Computed values

Hf<sub>2</sub>VSe<sub>4</sub>Te<sub>2</sub> (P3m1, No. 156)
functional: N12-SX
maximum spin magnetic moment on a single atom: 1.596 μ_B

1T-palladium diselenide (P-3m1, No. 164), uniaxially strained by +2% along [0001]
functional: HSE06
V/N: 21 Å³ per atom
measured: unstrained PdSe2 (Pbca): volume 21.20 Å³/atom (diffraction)

Zr<sub>2</sub>PdCu (P4/mmm, No. 123)
functional: r2SCAN
calculated bandgap energy: 0.0 eV

V<sub>2</sub>CN (Amm2, No. 38), lattice parameters set to Ta<sub>2</sub>CN values
functional: SOGGA
calculated bandgap energy: 0.0 eV

MoNiGe (P-6m2)
functional: SevenNet-0 (machine-learned potential)
formation enthalpy: -0.2 eV atom⁻¹

Sc2GaAlN4 (P3m1)
functional: SevenNet-l3i5 (machine-learned potential)
formation enthalpy: -1.3 eV atom⁻¹

In<sub>4</sub>AlAs<sub>4</sub>Sb (R3m, No. 160), +1.5% [1-100]/[11-20] shear strain
functional: HSE06
calculated bandgap energy: 0.5 eV

ScCu<sub>3</sub>In<sub>2</sub>O<sub>6</sub> (P-3m1, No. 164)
functional: PBEsol
remark: doubtful
static dielectric constant κ: 11

HgZn<sub>3</sub>STe<sub>3</sub> (P3m1, No. 156), under biaxial strain of +2.4% in the (10-10) plane
functional: MACE-MPA-0 (machine-learned potential)
strain energy per atom: 7.305 meV per atom
average in-plane normal stress (+ tensile, − compressive): 1.659 GPa

Al2GaInSb3As (#8)
functional: PET-OMat-S (machine-learned potential)
formation enthalpy: -0.2 eV atom⁻¹

Cs<sub>3</sub>KAu<sub>2</sub>P<sub>2</sub> (Pm, No. 6)
functional: r2SCAN
calculated density: 5.501 g/cm3
avg. NN distance r<sub>NN</sub>: 2.986 angstrom
unit cell dimension a: 6.429 angstrom
b-axis length: 6.595 angstrom
c-axis lattice parameter: 6.753 angstrom
∠(a, c) of the conventional cell: 109.6 °

Au<sub>2</sub>B (P6<sub>3</sub>/mmc, No. 194)
functional: PBEsol
lowest optical-branch frequency at the BZ center (negative for an imaginary mode): 44.45 1/cm

thortveitite (scandium pyrosilicate)
functional: PET-OMAD-S (machine-learned potential)
Voigt–Reuss–Hill shear modulus: 69.75 GPa
E<sub>VRH</sub>: 183.3 GPa
Poisson's ratio from the Hill-averaged bulk and shear moduli: 0.314
longitudinal wave velocity of the polycrystalline aggregate: 8.704 km/s
transverse wave speed c<sub>T</sub> in a polycrystalline solid: 4.533 km/s
Θ<sub>D</sub> (elastic): 669.5 K
measured: Young's modulus 229 GPa (beta (type C), ceramic, 300 K, nanoindentation)

Sc<sub>2</sub>Se<sub>2</sub>Te (Immm, No. 71), at a pressure of 2 GPa
functional: r2SCAN
unit cell dimension a: 3.941 angstrom
b-axis length: 5.335 angstrom
c-axis lattice parameter: 12.38 angstrom
calculated density: 4.792 g/cm3
avg. NN distance r<sub>NN</sub>: 2.714 angstrom
minimum first-shell coordination distance d<sub>min</sub> of Sc: 2.673 angstrom

Rb<sub>2</sub>LaYO<sub>4</sub> (P2/m, No. 10)
functional: PBEsol
V/N: 18 Å³ per atom

ZrIrP (F-43m)
functional: DD-RSH-CAM
calculated smallest valence-to-conduction band gap at the same k-point: 1.358 eV

B<sub>2</sub>PAs (Pmc2<sub>1</sub>, No. 26), under biaxial strain of +2.4% in the (001) plane
functional: r2SCAN-L
V/N: 13 Å³ per atom

La<sub>2</sub>CdCuSi<sub>2</sub> (P-6m2, No. 187)
functional: LDA
electronic DOS in a window of about ±0.2 eV centered on the Fermi energy: 0.833 states/eV per atom

Li<sub>2</sub>CdSnSe<sub>2</sub>Te<sub>2</sub> (C2, No. 5), lattice parameters set to Li<sub>2</sub>CdGeSe<sub>2</sub>Te<sub>2</sub> values
functional: HSE06
calculated smallest valence-to-conduction band gap at the same k-point: 1.976 eV

Bi<sub>2</sub>Te<sub>2</sub>Se (Immm, No. 71)
functional: r2SCAN+D4
V/N: 34 Å³ per atom

germanium(IV) sulfide (GeS<sub>2</sub>) (I-42d, No. 122)
functional: r2SCAN
unit cell dimension a: 5.660 angstrom
c-axis lattice parameter: 9.031 angstrom
calculated density: 3.139 g/cm3
avg. NN distance r<sub>NN</sub>: 2.227 angstrom
minimum first-shell coordination distance d<sub>min</sub> of Ge: 2.227 angstrom
longest center-to-vertex distance in the Ge coordination polyhedron: 2.227 angstrom
measured: a = 5.48, c = 9.14 Å (II); GeS2 (orthorhombic, Fdd2): density 3.01 g/cm³ (298 K)

VAg<sub>2</sub> (Cmcm, No. 63)
functional: v2-sregTM
remark: not the ground state
net magnetic moment μ: 0.6 μB/atom

Pt<sub>2</sub>CdZn (Pmmm, No. 47)
functional: r2SCAN
electronic DOS in a window of about ±0.2 eV centered on the Fermi energy: 0.208 states/eV per atom
mean magnitude of the group velocity on the Fermi surface: 11.02 10⁵ m/s
Drude plasma energy ħω_p averaged over directions: 6.969 eV
mean ρ<sub>0</sub> × λ over crystal directions: 12.57 10⁻¹⁶ Ω m²

monoclinic dicopper tin trisulfide, at a pressure of 9 GPa
functional: OFR2
V/N: 18 Å³ per atom
measured: Cu2SnS3 (Cc) at ambient pressure: volume 20.06 Å³/atom (293 K, diffraction)

TiMo<sub>2</sub>Ru<sub>3</sub> (P4/mmm, No. 123)
functional: LDA
calculated bandgap energy: 0.0 eV

Y<sub>2</sub>N (R-3m, No. 166)
functional: r2SCAN
V/N: 21 Å³ per atom

calcium monoaluminate (CaAl<sub>2</sub>O<sub>4</sub>) (P2<sub>1</sub>/m, No. 11)
functional: vdW-DF
formation enthalpy: -3.3 eV atom⁻¹
measured: CaAl2O4 (amorphous): formation enthalpy -545 kcal/mol (298 K, glass)

Cd<sub>4</sub>Zn<sub>3</sub>S<sub>5</sub>Te<sub>2</sub> (R3m, No. 160), under biaxial strain of +0.5% in the (0001) plane
functional: PBEsol
strain energy per atom: 0.359 meV per atom
average in-plane normal stress (+ tensile, − compressive): 0.462 GPa

MgAg<sub>2</sub>SiTe<sub>4</sub> (I-42m, No. 121), -3% (100) biaxial strain, out-of-plane dimension fixed
functional: B1WC
calculated smallest valence-to-conduction band gap at the same k-point: 1.532 eV

Y<sub>2</sub>LuAlO<sub>6</sub> (R-3, No. 148), under biaxial strain of -1% in the (10-10) plane
functional: PBEsol
remark: without LO-TO splitting
highest Γ-point phonon frequency: 694 1/cm

TaMo3S4Se4 (P3m1)
functional: rVV10
unit cell dimension a: 3.320 angstrom
c-axis lattice parameter: 25.48 angstrom
calculated density: 6.232 g/cm3
avg. NN distance r<sub>NN</sub>: 2.521 angstrom

HfNi<sub>2</sub>Ga (Fm-3m, No. 225), lattice parameters set to TiNi<sub>2</sub>Ga values
functional: TPSS
electronic DOS in a window of about ±0.2 eV centered on the Fermi energy: 0.661 states/eV per atom
mean magnitude of the group velocity on the Fermi surface: 3.541 10⁵ m/s
maximum spin magnetic moment on a single atom: 0.000 μ_B